DFT results

AlIn₅Sb₄As₂ (No. 156) by r2SCAN (remark: without LO-TO splitting) → highest optical phonon frequency at Γ 301 cm⁻¹
GaIrRuV (No. 216) by HSE06 (remark: without LO-TO splitting) → highest optical phonon frequency at Γ 237 cm⁻¹
BaCsCO₃F (No. 187) by PBEsol (remark: without LO-TO splitting) → highest optical phonon frequency at Γ 1405 cm⁻¹
AlPd₂Y (No. 194), under 6 GPa pressure by r2SCAN (remark: without LO-TO splitting) → highest optical phonon frequency at Γ 310 cm⁻¹
Ti₂HfS₆ (No. 148) by r²SCAN+D3(BJ) (remark: without LO-TO splitting) → highest optical phonon frequency at Γ 357 cm⁻¹
NbTi₂Si₂ (No. 127), uniaxial strain ε = -1.5% along [110] by PET-OMat-S (machine-learned potential) (remark: without LO-TO splitting) → highest optical phonon frequency at Γ 473 cm⁻¹
AgNi₂Cr (No. 123) by r2SCAN (remark: without LO-TO splitting) → highest optical phonon frequency at Γ 304 cm⁻¹
KCuO (I4/mmm) by PBEsol (remark: without LO-TO splitting) → highest optical phonon frequency at Γ 606 cm⁻¹
SrGeSSe (No. 123) by PBEsol (remark: without LO-TO splitting) → highest optical phonon frequency at Γ 275 cm⁻¹
PbSn₂Ni₃ (No. 155) by PET-OMat-S (machine-learned potential) (remark: without LO-TO splitting) → highest optical phonon frequency at Γ 237 cm⁻¹
CdCa₄SrSe₆ (No. 12) by PET-OMAD-S (machine-learned potential) (remark: without LO-TO splitting) → highest optical phonon frequency at Γ 227 cm⁻¹
TaW4 (R-3m) by HSE06 (remark: without LO-TO splitting) → highest optical phonon frequency at Γ 207 cm⁻¹
double perovskite WCdBa₂O₆ (No. 225) by BEEF-vdW (remark: without LO-TO splitting) → highest optical phonon frequency at Γ 801 cm⁻¹ [observed: highest zone-centre phonon 845 cm⁻¹ (powder, Raman)]
Hg₂Cd₂SeS₂Te (No. 6), uniaxial strain ε = -2% along [010] by Stillinger-Weber (force field) (remark: without LO-TO splitting) → highest optical phonon frequency at Γ 356 cm⁻¹
ZrScP (No. 129) by PBEsol (remark: without LO-TO splitting) → highest optical phonon frequency at Γ 318 cm⁻¹
Nb₂O₅ (No. 43) by r2SCAN (remark: doubtful: it relaxed to a cell whose proportions differ from the given one's by over 8%; without LO-TO splitting) → highest optical phonon frequency at Γ 1000 cm⁻¹ [observed: Nb2O5 (H, P2/m): highest zone-centre phonon 995 cm⁻¹ (298 K)]
LuCoC2 (Amm2) by HSE06 (remark: doubtful: the differences between the cells may be largely numerical noise or rounding; without LO-TO splitting) → highest optical phonon frequency at Γ 1385 cm⁻¹
In₂SbS (No. 123) by HSE06 (remark: doubtful: the k-mesh, or the interpolation on it, may be too coarse; without LO-TO splitting) → highest optical phonon frequency at Γ 170 cm⁻¹
ZnSn₂HgSe₄ (No. 12) by LDA (remark: without LO-TO splitting) → highest optical phonon frequency at Γ 162 cm⁻¹
Cu₄PtTa (No. 216) by HISS (remark: without LO-TO splitting) → highest optical phonon frequency at Γ 385 cm⁻¹
CoZn₃N (No. 123), uniaxial strain ε = -2% along [001] by SevenNet-0 (machine-learned potential) (remark: without LO-TO splitting) → highest optical phonon frequency at Γ 745 cm⁻¹
W₂GeSi₃ (No. 8) by MACE-MPA-0 (machine-learned potential) (remark: without LO-TO splitting) → highest optical phonon frequency at Γ 381 cm⁻¹
SrCa2LaNi (P4/mmm) by PBEsol (remark: without LO-TO splitting) → highest optical phonon frequency at Γ 196 cm⁻¹
TlAuBa₂O₄ (No. 123) by MACE-MPA-0 (machine-learned potential) (remark: without LO-TO splitting) → highest optical phonon frequency at Γ 570 cm⁻¹
BiMgRb (No. 129), under biaxial strain of -2.25% in the (110) plane, other dimensions fixed by B1WC (remark: without LO-TO splitting) → highest optical phonon frequency at Γ 256 cm⁻¹
SnSc₄O₂Se (No. 187) by PBEsol (remark: without LO-TO splitting) → highest optical phonon frequency at Γ 413 cm⁻¹
HfTeSe (No. 12), +1.5% equibiaxial strain in (100) by r²SCAN+D3(BJ) (remark: without LO-TO splitting) → highest optical phonon frequency at Γ 200 cm⁻¹
Ba2La2O5 (C2/m), on the lattice of Ba2Y2O5 by MACE-MPA-0 (machine-learned potential) (remark: without LO-TO splitting) → highest optical phonon frequency at Γ 511 cm⁻¹
PH₄Br (No. 129), +1.5% shear, axes [100] and [001] by r²SCAN+D3(BJ) (remark: without LO-TO splitting) → highest optical phonon frequency at Γ 2475 cm⁻¹
Sn₃ZrS₇Se (No. 156) by r²SCAN+rVV10 (remark: without LO-TO splitting) → highest optical phonon frequency at Γ 357 cm⁻¹
ZrNiO₃ (No. 148), +1% equibiaxial strain in (101̄0) by rigid-ion Morse (force field) (remark: without LO-TO splitting) → highest optical phonon frequency at Γ 778 cm⁻¹
Al₂La₂Se (No. 166) by PET-MAD-S 1.6 (machine-learned potential) (remark: without LO-TO splitting) → highest optical phonon frequency at Γ 366 cm⁻¹